Simulation summary

CsSb2 [C2/m] / r2SCAN+rVV10 / magnetic moment per atom: 0.00 μ_B/atom
Na2CaCuF7 [Cmmm] / r2SCAN meta-GGA / largest atom-resolved magnetic moment: 1.16 μB / magnetization: 0.00 T / energy change from FM to the most stable non-FM ordering: -195.4 meV per magnetic atom
Ni4Co3MnO8 [R-3m] / r2SCAN meta-GGA / computed band gap: 0.53 eV
ZrBeC [P-6m2] / DFT (PBEsol) / average volume per atom: 10.2 Å3/atom
Si4C12ClF15 [P3] / r2SCAN+rVV10 / average volume per atom: 13.6 Å3/atom
Na3FeN2 [P42/mnm] / r2SCAN meta-GGA / mass density: 2.52 g/cm³ / formation energy ΔEcp relative to the most competing phases: 183 meV per atom / cohesive energy: 2.87 eV/atom
BaAu4Al4 [I4/m] / r2SCAN meta-GGA / enthalpy of formation: -0.64 eV/atom
Ba2ZnAs2 [Ibam] / HSE06 hybrid DFT / magnetic moment per atom: 0.00 μ_B/atom
Ra2AcTaO6 [P1] / r2SCANh / magnetic moment per atom: 0.00 μ_B/atom
VReO6 [P1] / r2SCAN meta-GGA / average volume per atom: 13.0 Å3/atom
BaTi2As2O [P4/mmm] / r2SCAN meta-GGA / average volume per atom: 20.2 Å3/atom
actinium oxyfluoride [P4/nmm] / r2SCAN meta-GGA / mass density: 8.08 g/cm³ / formation energy ΔEcp relative to the most competing phases: -59 meV per atom / cohesive energy: 6.55 eV/atom; vs lab value: AcOF (Fm-3m): density 8.28 g/cm³ (298 K)
Ag(NH3)Br [P21/m] / r2SCAN+rVV10 / magnetic moment per atom: 0.00 μ_B/atom
Hf6Al2O [I4/mmm] / r2SCAN meta-GGA / mass density: 11.36 g/cm³ / formation energy ΔEcp relative to the most competing phases: 160 meV per atom / cohesive energy: 6.08 eV/atom / electronic DOS g(EF): 0.73 per eV per atom
magnesium chromate [F-43m] / DFT (PBE) / magnetic moment per atom: 0.00 μ_B/atom
Ta4Co3B2 [Cmmm] / DFT (PBE) / average volume per atom: 12.6 Å3/atom
BCAO [R-3] / r2SCAN meta-GGA / average volume per atom: 13.1 Å3/atom; vs lab value: volume 13.08 Å³/atom (293 K, diffraction)
LaPtH3 [Cmcm] / r2SCAN meta-GGA / magnetic moment per atom: 0.00 μ_B/atom
PtSeBr [C2/m] / HSE06+D3 / average volume per atom: 23.5 Å3/atom
cesium tetrachlorochromate(II) [I41md] / DFT (PBE) / magnetic moment per atom: 0.57 μ_B/atom
delafossite CuCoO2 [R-3m] / DD-r2SCANH with spin-orbit coupling / computed band gap: 1.97 eV
UTa3C2N2 [P-6m2] / r2SCAN meta-GGA / formation energy ΔEcp relative to the most competing phases: 48 meV per atom / electronic DOS g(EF): 0.15 per eV per atom
Co2O(SO4) [I41/amd] / r2SCAN+U / largest atom-resolved magnetic moment: 2.58 μB / magnetization: 0.00 T / energy change from FM to the most stable non-FM ordering: -20 meV per magnetic atom
CsRbO [R-3m] / vdW-DF3-opt2 / average volume per atom: 30.2 Å3/atom
L12 Ni3Pt, double counting: fixed, kelvin: 600 / PBEsol+DMFT at 600 K with a fixed double counting, paramagnetic / DMFT bandgap Eg in the PM phase: 0.0 eV / effective mass enhancement from dynamical mean-field theory: 1.8 / coefficient of the T-linear electronic heat capacity per formula unit in DMFT: 36.7 mJ/(mol K²) / maximum single-axis long-lived local moment of the paramagnetic phase from DMFT: 0.3 μB / largest instantaneous local magnetic moment along one axis from DMFT: 1.06 μB
Ni3Rh5Pt [Cmmm] / r2SCAN meta-GGA (remark: the magnetic order is undecided) / magnetic moment per atom: 0.44 μ_B/atom
CsUF6 [R-3] / r2SCAN meta-GGA (remark: the magnetic order is undecided) / magnetic moment per atom: 0.12 μ_B/atom
Ba2Ir3B2 [R-3m], no spin / r2SCAN meta-GGA / enthalpy of formation: -0.36 eV/atom
EuIn [Pm-3m] / r2SCAN meta-GGA / magnetic moment per atom: 0.00 μ_B/atom
AlB2-type scandium diboride [P6/mmm] / DFT (PBE) / bulk modulus B: 192 GPa; vs lab value: bulk modulus 196 GPa (powder, high-pressure X-ray diffraction)
Na2MgI4 [I-4] / r2SCAN meta-GGA / magnetic moment per atom: 0.00 μ_B/atom
manganese selenide [P42cm] / DFT (PBE) / average volume per atom: 21.2 Å3/atom; vs lab value: MnSe (P63mc): volume 24.70 Å³/atom (diffraction)